Computed values

r²SCAN gives CoFe (space group R-3m) a density of states within about 0.2 eV of the Fermi energy of 0.782 states/eV per atom, a Fermi velocity averaged over the Fermi surface of 3.510 10⁵ m/s, a spin polarization near the Fermi level of -68.30 % and a maximum spin magnetic moment on a single atom of 2.787 μB. When CoFe (Pm-3m) is measured, the ordered moment is 2.8 μB (for Fe, ordered alloy, approximate, neutron diffraction and magnetization). GW (G0W0 from PBE) predicts that MgHgZnTe3 (space group No. 156) ((0001) biaxial strain, ε = -4.5%) has a calculated energy gap of 0.79 eV. GGA-PBEsol gives Ta2O5 (space group Pmmn) (remark: doubtful) a ⟨dNN⟩ of 1.930 angstrom and a minimum pair distance r_min around Ta sites of 1.903 angstrom. GGA-PBEsol predicts that TiNbO4 (space group No. 113) has a formation energy of -2.91 eV atom⁻¹. r²SCAN predicts that Sn5Ge11 (space group No. 25) ((010) biaxial strain, ε = -0.75%) has a density of states within about 0.4 eV of the Fermi energy of 0.038 states/eV per atom. PBE+U predicts that AgFeCo4O8 (space group R3m) has a formation energy of -1.23 eV atom⁻¹. PET-OMat-S (machine-learned potential) predicts that Nb3W3Co6Ag (space group No. 8) has a VRH shear modulus G of 94.44 GPa, a modulus of elasticity (Hill average) of 246.2 GPa, a ν_VRH of 0.303, a polycrystalline longitudinal sound velocity of 5.298 km s⁻¹, a transverse elastic wave velocity in the polycrystal of 2.816 km s⁻¹ and an elastic-constant Debye temperature TD of 390.1 K. GGA-PBE gives Sc2CrPdSi3 (space group No. 62) a lattice constant a of 11.24 angstrom, a lattice constant b of 3.852 angstrom and a c lattice constant of 10.57 angstrom. HSE gives CdZnTe2 (space group No. 156) (-2.4% biaxial strain in (0001), no Poisson relaxation) a calculated energy gap of 1.56 eV. GGA-PBEsol gives cubic spinel zinc indate a V/N of 12.7 Å³/atom. GGA-PBEsol predicts that CdZn3O4 (space group No. 8) ((001) biaxial strain, ε = +1.2%) has a lattice constant a of 12.31 angstrom, a lattice constant b of 3.341 angstrom, a c lattice constant of 5.707 angstrom, a mass density of 5.998 g cm⁻³, a ⟨dNN⟩ of 1.998 angstrom and a shortest Zn–X distance (X in the first shell) of 1.954 angstrom. r²SCAN gives elemental silicon-II (remark: without LO-TO splitting) a highest phonon wavenumber at q = 0 (without LO–TO splitting) of 324 1/cm. In the lab, Si (diamond cubic, Fd-3m) shows a highest zone-centre phonon of 520 cm⁻¹ (single crystal, micro-Raman). GGA-PBE predicts that Hf2Ta3C5 (space group No. 12) (-1% axial strain in the [010] direction) has a density of states within about 0.2 eV of the Fermi energy of 0.269 states/eV per atom and a σ_uniaxial (tensile > 0) of -6.513 GPa. RPBE predicts that BaZrNi8Sn2 (space group Cmmm) (-2.25% uniaxial strain along [100]) has a density of states within about 0.4 eV of the Fermi energy of 0.953 states/eV per atom. PET-OMAD-S (machine-learned potential) gives CuPt7 (space group No. 225) (-0.5% axial strain in the [110] direction) an E(ε) − E(0) of 0.219 meV/atom and a σ_uniaxial (tensile > 0) of -1.016 GPa. GGA-PBEsol predicts that CdCoTe2 (space group Cm) has a magnetic moment of 0.00 μB/atom.